Calculated properties

Calculations on AuPdZr4 (space group P4/mmm) with PBEsol yield an elastic stiffness constant C33 of 153.8 GPa, an elastic stiffness constant C44 of 72.41 GPa, a VRH Poisson's ratio of 0.334, a longitudinal sound velocity v_l (polycrystalline) of 4.644 km/s, a polycrystalline transverse sound velocity of 2.317 km/s and a θ_D^el of 285.3 K.

Calculations on CaSrO2 (space group P4/mmm) (at 2 GPa) with HSE06 yield a calculated E_gap of 4.9 eV.

Calculations on ZnAuCsTe2 (space group Cmme) with HSE06 yield a highest Γ-point phonon frequency of the simulation cell of 191.0 cm-1.

With r2SCAN, we obtain for AgCsC2 (space group P4/mmm) (remark: doubtful) a hole effective mass (harmonic mean over directions) of 0.889 m₀.

Calculations on LiSbS (space group P2_1/m) with vdW-DF3-opt2 yield a VRH shear modulus G of 19.69 GPa, a VRH Young's modulus of 48.68 GPa, a VRH Poisson's ratio of 0.236, a longitudinal sound velocity v_l (polycrystalline) of 3.844 km/s, a polycrystalline transverse sound velocity of 2.259 km/s and a θ_D^el of 261.9 K.

Calculations on Ta2NbPt (space group Fm-3m) with TPSS yield an atomic volume of 17 Å^3/atom.

With HSE06, we obtain for kesterite ZnCu2GeSe4 an atomic volume of 22 Å^3/atom. In the lab, ZnCu2GeSe4 (I-42m) shows a volume of 21.73 Å³/atom (diffraction).

Calculations on Sr3Ti2ZrO9 (space group P-3m1) (+2.4% biaxial strain in the (0001) plane) with r2SCAN (remark: without LO-TO splitting) yield a highest-frequency Γ mode without LO–TO splitting of 811 cm-1.